| compound | symmetry | case | method | remark | result | experiment |
|---|---|---|---|---|---|---|
| Pt2Ni2GeSi3 | Pm | -1% uniaxial strain along [100] | PBE | - | DOS within ~0.2 eV of E_F 0.273 states/eV per atom; strain energy E_s 0.972 meV per atom; uniaxial stress σ (positive in tension) -2.050 GPa | - |
| cubic ordered SnHf₀.₅Zr₀.₅O₃ | Fm-3m | - | PBEsol | - | mass per unit volume 7.200 g cm⁻³; avg. NN distance r_NN 2.221 Å; lattice parameter a 8.225 Å; average Zr-site bond length (6 nearest neighbors) 2.066 Å | - |
| 2H-CuGaO2 | P63/mmc | +3% biaxial strain in the (0001) plane, other dimensions held | PBEsol | - | softest optical mode frequency at q = 0 (negative if unstable) 55.26 1/cm | - |
| rock-salt tantalum carbide | - | - | r²SCAN | - | DOS within ~0.2 eV of E_F 0.304 states/eV per atom; average electron speed at the Fermi level 9.961 10⁵ m/s | - |
| monoclinic Ag₂CuSn | Pm | ε_[010] = +3.6%, uniaxial | LDA | - | calculated band gap 0.00 eV | - |
| rhombohedral ordered Sn₀.₁Si₀.₄Ge₀.₅ | R3m | ε_[0001] = -0.8%, uniaxial | PBEsol | - | mean atomic volume 22.5 Å³ per atom | - |
| CsMgCl3 | P63/mmc | - | HSE06 | - | calculated band gap 6.81 eV | band gap = 8.5 eV |
| Ca2BiNbO6 | P4/mmm | - | LAK | doubtful | DOS within ~0.2 eV of E_F 0.132 states/eV per atom | - |
| rhombohedral CrPt₃Si₄ | R3 | - | PBEsol | - | mean atomic volume 13.5 Å³ per atom | - |
| hexagonal WVS₄ | P-6m2 | under uniaxial strain of +1% in the [1-100] direction, other dimensions fixed | PBE | - | calculated band gap 0.00 eV | - |
| Zn4SnSiO8 | F-43m | +2.4% shear strain between [110] and [001] | HSEsol | - | calculated band gap 3.15 eV | - |
| rhombohedral ordered NaTa₀.₅Nb₀.₅O₃ | R3 | +3% equibiaxial strain in (0001) | SevenNet-0+D3(BJ) (machine-learned potential) | without LO-TO splitting | highest Γ-point phonon frequency 897 1/cm | - |
| hexagonal ordered Mo₀.₅W₀.₅S₂ | P-6m2 | -0.8% equibiaxial strain in (0001) | GFN1-xTB (tight binding) | doubtful: it relaxed to a cell whose proportions differ from the given one's by over 8% | calculated E_g^dir 1.220 eV | unstrained Mo0.5W0.5S2 (alloy, P63/mmc): smallest direct gap = 1.92 eV (80 K, reflectance) |
| double perovskite cesium sodium scandium chloride | - | - | LDA | - | calculated E_g^dir 3.864 eV | - |
| NaCuH2Te2 | Pccm | - | WC | without LO-TO splitting | highest Γ-point phonon frequency 1827 1/cm | - |
| rhombohedral LuGaAl₂O₆ | R3 | - | MACE-MPA-0 (machine-learned potential) | - | mean atomic volume 10.1 Å³ per atom | - |
| WAsBr | - | 2D sheet | BLYP | - | softest optical mode frequency at q = 0 (negative if unstable) 122.7 1/cm | - |
| RuCoPtIr | P4mm | - | SevenNet-0 (machine-learned potential) | - | ΔH_f 0.07 eV atom⁻¹ | - |
| hexagonal ordered Ta₀.₅Nb₀.₅C | P-6m2 | - | PET-MAD-S 1.6 (machine-learned potential) | - | bulk modulus 245 GPa | - |
| Ti5Sn3 | P63/mcm | +1.2% biaxial strain in the (0001) plane | PET-OMat-S (machine-learned potential) | - | strain energy E_s 4.236 meV per atom; mean in-plane stress (negative in compression) 2.863 GPa | - |
| hexagonal MnPd₃B₂C₂ | P-6m2 | - | SevenNet-l3i5 (machine-learned potential) | without LO-TO splitting | highest Γ-point phonon frequency 1152 1/cm | - |
| SrHf7 | Pmm2 | +0.75% biaxial strain in the (001) plane | PBE | - | DOS within ~0.2 eV of E_F 0.883 states/eV per atom; strain energy E_s 1.359 meV per atom; mean in-plane stress (negative in compression) 1.200 GPa | - |
| tetragonal LiNaO | P4/nmm | - | PBEsol | doubtful | hole eff. mass (directional harmonic avg.) 1.420 m_0 | - |
| trigonal Be₂AsI | P3m1 | - | PET-OMat-S+D3(BJ) (machine-learned potential) | - | ΔH_f -0.15 eV atom⁻¹ | - |
| monoclinic hafnium oxide | P2₁/c | +1% biaxial strain parallel to (010), zero out-of-plane strain | PBE | - | hole eff. mass (directional harmonic avg.) 2.311 m_0 | - |
| theta-tantalum nitride | P-6m2 | - | PBEsol | - | bulk modulus 365 GPa | bulk modulus = 369 GPa (powder, synchrotron XRD in a diamond anvil cell to 41 GPa) |
| HfSi2C2Sn | P3m1 | - | PBEsol | - | ΔH_f 0.41 eV atom⁻¹ | - |
| rhombohedral MgBi₂TiO₆ | R-3 | +1.5% biaxial strain parallel to (0001), zero out-of-plane strain | PBEsol | - | strain energy E_s 4.477 meV per atom; mean in-plane stress (negative in compression) 4.088 GPa | - |
| cubic MgPbAl₄O₈ | F-43m | - | MACE-MPA-0 (machine-learned potential) | - | ΔH_f -2.66 eV atom⁻¹ | - |
| GeSi2C2Sn | Cm | - | LDA | - | DOS within ~0.2 eV of E_F 0.094 states/eV per atom | - |
| SrLaGaO4 | I4mm | - | PBE | - | ΔH_f -2.79 eV atom⁻¹ | - |
| NiAs-type chromium monotelluride | P6₃/mmc | alternating spin-up and spin-down (0001) planes | PBE | - | lattice parameter a 4.123 Å; unit-cell edge length c 6.020 Å; mass per unit volume 6.729 g cm⁻³; avg. NN distance r_NN 2.816 Å | CrTe (P63/mmc): a = 3.97, c = 6.19 Å (295 K, X-ray diffraction) |